Computed values

Task: estimate the DFT-r2SCAN result for YNi$_2$GeSi [No. 107].
Answer: CIELAB lightness 68, CIELAB red-green coordinate a* 4, b* coordinate in CIELAB colour space -1 and chroma C* 4

Task: estimate the r2SCAN+rVV10 result for Rb2Tc3Se6 [C2/c].
Answer: Rb 4p orbital occupancy per atom 6.0, rubidium 4p band centre (filled states only, valence band top at zero) -11.33 eV, Tc 4d orbital occupancy per atom 5.8, technetium 4d band centre (filled states only, valence band top at zero) -3.21 eV, Se 4p orbital occupancy per atom 4.5 and selenium 4p band centre (filled states only, valence band top at zero) -2.97 eV

Task: estimate the DFT-r2SCAN result for Y4HfIn5 [P4/mmm].
Answer: electric field gradient (EFG) V$_{zz}$ at hafnium nuclei 0.79 ×10²¹ V/m², (V$_{xx}$ − V$_{yy}$)/V$_{zz}$ at the Hf site 0.00, size of the Hf NMR quadrupolar coupling C$_Q$ 64.0 MHz and highest-frequency Hf NQR line 13.7 MHz

Task: estimate the DFT-r2SCAN result for SrPdCuAs2 [P4/nmm].
Answer: N_4d(E$_F$) of Sr in states/(eV·Sr atom) 0.15, N_4d(E$_F$) of Pd in states/(eV·Pd atom) 0.25, N_3d(E$_F$) of Cu in states/(eV·Cu atom) 0.14, N_4s(E$_F$) of As in states/(eV·As atom) 0.022 and N_4p(E$_F$) of As in states/(eV·As atom) 0.37

Task: estimate the DFT-r2SCAN result for Cs$_4$PbMg$_3$F$_{12}$ [No. 166].
Answer: electron effective mass in the ab plane 0.82 m0 and electron effective mass m$_e$* along the c direction 3.4 m0

Q: What does DFT-r2SCAN give for ordered Hf$_{0.5}$Ti$_{0.5}$O$_2$ [No. 65]?
A: The energy separation between the two highest valence bands is 0.41 eV.

Task: estimate the r2SCAN+U result for Rb$_2$NaTi$_3$F$_{12}$ [No. 11].
Answer: net spin moment 0.11 μB/atom

Task: estimate the DFT-r2SCAN result for K$_5$TcO$_4$F$_2$ [No. 38].
Answer: density of states effective mass for electrons 1.1 m0, conduction-band effective DOS at 300 K 3.1e+19 cm⁻³, CB1–CB2 separation within the CBM spin channel 0.24 eV, hole mass 25 m0, hole DOS mass m$_{dh}$ 12 m0 and effective density of states for holes at T = 300 K 1e+21 cm⁻³

Q: What does DFT-r2SCAN give for Ba$_2$ZnTcO$_6$ [No. 225]?
A: The unscreened Drude plasma frequency ħω_p is 1.13 eV, the lowest bulk plasmon energy is 0.75 eV, the spectral width of the transmission window above the plasmon is 1.02 eV, the solar absorptance at zero transmittance is 77 %, the VLT (10 nm film) is 76 % and the mean interband ε″ (800–2500 nm) is 0.11.

Q: What does r2SCAN + spin-orbit coupling give for NaCO2Br [C2/m]?
A: The valence-band spin splitting is 0.00 meV, the k-linear spin-splitting coefficient of the valence band is 0.00 eV Å, the spin-orbit-induced spin splitting in the conduction band is 0.00 meV and the conduction-band spin-splitting coefficient α is 0.00 eV Å.

Q: What does r2SCAN+rVV10 give for Ba6Ge2NH [P21/c]?
A: The average net Bader charge per Ba atom is 1.15 e, the average net Bader charge per Ge atom is -2.14 e, the average net Bader charge per N atom is -1.84 e and the average net Bader charge per H atom is -0.76 e.

Task: estimate the DFT-r2SCAN result for Ti$_4$Ta$_2$Nb [No. 2].
Answer: Ti 3d orbital occupancy per atom 2.9, DOS-weighted average of E − E$_F$ over occupied Ti 3d states -1.15 eV, Ta 5d orbital occupancy per atom 4.1, DOS-weighted average of E − E$_F$ over occupied Ta 5d states -1.66 eV, Nb 4d orbital occupancy per atom 4.5 and DOS-weighted average of E − E$_F$ over occupied Nb 4d states -1.60 eV

Task: estimate the r2SCAN+rVV10 result for K$_3$MgBr$_5$ [No. 140].
Answer: hole effective mass in the ab plane 2.5 m0 and hole effective mass along [001] 2.6 m0

Task: estimate the DFT-r2SCAN result for Mg$_3$Rh$_4$Sb [No. 166].
Answer: reflectance at 450 nm 51 %, reflectance at 550 nm 53 %, reflectance at 633 nm 54 % and reflectance at 650 nm 55 %

Q: What does DFT-r2SCAN give for Ru2AlSi [P4/mmm]?
A: The free-carrier plasma frequency is 6.65 eV, the root mean square (RMS) electron velocity on the Fermi surface is 7.27 ×10⁵ m/s, the product of resistivity and mean free path is 9.60 ×10⁻¹⁶ Ω m², the smallest principal plasma frequency is 6.36 eV, the plasma frequency along the direction where it is highest is 6.79 eV and the ρλ along the most favorable axis is 9.25 ×10⁻¹⁶ Ω m².

Task: estimate the r2SCAN+U result for MgV$_3$O$_6$ [No. 1].
Answer: C$_{44}$ 74.5 GPa, C$_{55}$ 78.5 GPa, C$_{66}$ 56.5 GPa, C$_{14}$ 29.6 GPa, C$_{15}$ 21.4 GPa and C$_{16}$ -32.3 GPa

Task: estimate the DFT-r2SCAN result for Ca$_2$Pd$_3$AgGe$_4$ [No. 115].
Answer: free-carrier plasma frequency 5.25 eV, root mean square (RMS) electron velocity on the Fermi surface 6.79 ×10⁵ m/s, product of resistivity and mean free path 12.5 ×10⁻¹⁶ Ω m², smallest principal plasma frequency 3.86 eV, plasma frequency along the direction where it is highest 5.82 eV and ρλ along the most favorable axis 9.96 ×10⁻¹⁶ Ω m²

Task: estimate the r2SCAN+U result for BaGdCo$_2$O$_5$ [No. 123].
Answer: logarithmic volume derivative of the magnetic moment 0.20 and hydrostatic bulk modulus 135 GPa

Task: estimate the r2SCAN + spin-orbit coupling result for 1T-HfSe$_2$ [No. 164].
Answer: valence-band split-off energy 0.54 eV, valence-band spin splitting 0.00 meV, k-linear spin-splitting coefficient of the valence band 0.00 eV Å, spin-orbit-induced spin splitting in the conduction band 0.00 meV and conduction-band spin-splitting coefficient α 0.00 eV Å

Task: estimate the DFT-r2SCAN result for Ba7In2P [C2/c].
Answer: magnetic moment on the indium atom 0.04 Bohr magnetons

Q: What does r2SCAN+rVV10 give for rhombohedral Sb2Te3 [R-3m]?
A: The ratio of bulk to shear moduli (K/G) is 1.53, the longitudinal elastic wave velocity (v$_l$) is 3.02 km/s, the sound velocity v$_T$ (shear mode) is 1.79 km/s, the Debye-averaged speed of sound is 1.98 km/s, the Debye temperature is 184 K and the κ$_L$,min is 0.36 W/(m K).
Experimentally, Sb2Te3 (R-3m) has a longitudinal speed of sound of 2.95 km/s (polycrystal, 300 K, resonant ultrasound), a transverse speed of sound of 1.75 km/s (polycrystal, 300 K, resonant ultrasound), a mean speed of sound of 1.85 km/s (powder, 20 K, Debye average from the Debye level in nuclear inelastic scattering) and a Debye temperature of 160 K (approximate value).

Q: What does DFT-r2SCAN give for HfTi$_5$C$_3$ [No. 12]?
A: The reflectance at 450 nm is 43 %, the reflectance at 550 nm is 43 %, the reflectance at 633 nm is 41 % and the reflectance at 650 nm is 41 %.

Task: estimate the DFT-r2SCAN result for Ce$_2$SbO$_2$ [No. 139].
Answer: position of the reflectivity dip 400 nm and reflectivity at the bottom of the spectral dip 20 %

Task: estimate the DFT-r2SCAN result for La$_3$ScAl$_8$ [No. 160].
Answer: average volume per atom 21.4 Å³/atom